First-principles data

Crystal, Space group, Functional, Bulk modulus K [GPa], lab value
Ti4Re2OsPd, P4/mmm, DFT-r2SCAN, 231, -
KZr2Se4, Cmcm, r²SCAN+rVV10, 63, -
rhombohedral CsLa2Te2F3, R-3m, DFT-r2SCAN, 45, -
triclinic GdHf6NbO16, P1, DFT-r2SCAN, 161, -
cubic ZrS2, Fd-3m, r²SCAN+rVV10, 46, "ZrS2 (P-3m1): bulk modulus 32.7 GPa (powder, synchrotron XRD without pressure medium)"
trigonal Y4O5Te, P-3m1, DFT-r2SCAN, 127, -
trigonal Ti2ReCoNiGa, P3m1, DFT-r2SCAN, 193, -
rhombohedral AsI3, R-3, r²SCAN+rVV10, 9, -
hexagonal ordered Mg0.25Zn0.75O, P6_3mc, DFT-r2SCAN, 143, -
tetragonal Sr2Nb5O9, P4/mmm, DFT-r2SCAN, 198, -
K3Ta(O2)4, I-42m, r²SCAN+rVV10, 43, -
hexagonal Ba8Au9Bi9, P6_3mc, DFT-r2SCAN, 40, -